We ran HSE06 on Sb₆O₈Te [R-3] and found that its E_f is -1.05 eV/atom. When Cu₄Hg₈PdGa₃S₁₆ [I-4] is calculated with r²SCAN, the E_f is -0.38 eV/atom. When Sc₃SiTe₂ [I4/mmm] is calculated with r²SCAN, the E_f is -1.14 eV/atom. When pyrochlore cadmium pyrotantalate is calculated with r2SCAN+rVV10, the E_f is -2.54 eV/atom. When olivine-type Ca₂GeS₄ is calculated with HSE06, the E_f is -1.54 eV/atom. When KSnO₂ [P-1] is calculated with r2SCAN+rVV10, the E_f is -1.77 eV/atom. When TlBrF [P4/mbm] is calculated with HSE06+D3, the E_f is -1.27 eV/atom. We ran HSE06 on LiCaN [P4₂/mmc] and found that its E_f is -0.62 eV/atom. When LiCaN (Pnma) is measured, the formation enthalpy is -0.749 eV/atom (powder, high-temperature oxide melt drop solution calorimetry). We ran r²SCAN on ordered In₀.₅Ga₀.₅Te [P6₃mc] and found that its E_f is -0.44 eV/atom. When V5Si4 [Pnma] is calculated with r²SCAN, the E_f is -0.51 eV/atom. When ScMnPt₆ [Fm-3m] is calculated with r²SCAN, the E_f is -0.79 eV/atom. When Pd₅HgSe [P4/mmm] is calculated with r²SCAN, the E_f is -0.23 eV/atom. When PbBi₂Se₄ [R-3m] is calculated with r2SCAN+rVV10, the E_f is -0.50 eV/atom. When full-Heusler Rh₂MnGe is calculated with r²SCAN, the E_f is -0.59 eV/atom. We ran r2SCAN+rVV10 on Ba₄Pd₃Cu [Pmm2] and found that its E_f is -0.42 eV/atom. We ran r2SCAN+rVV10 on ordered Mg₀.₂Cd₀.₈Te [P3m1] and found that its E_f is -0.62 eV/atom. We ran r²SCAN on Ho₃FeB₇ [Cmcm] and found that its E_f is -0.65 eV/atom. When Mn5SiB2 [I4/mcm] is calculated with GGA-PBEsol, the E_f is -0.42 eV/atom. We ran r2SCAN+U on Sc₂Ti₂O₇ [C2/m] and found that its E_f is -3.58 eV/atom. When Mg3Hg12RuSe16 [Cm] is calculated with r2SCAN+rVV10, the E_f is -0.39 eV/atom. We ran r2SCAN+rVV10 on Cu₃InSb₂ [Cmcm] and found that its E_f is -0.01 eV/atom. We ran r²SCAN on ZrRhAs [F-43m] and found that its E_f is -1.16 eV/atom. When CuGeAsSe [Pmn2₁] is calculated with r²SCAN, the E_f is -0.20 eV/atom. When HgGaSbTe [Pmm2] is calculated with r2SCAN+rVV10, the E_f is -0.14 eV/atom.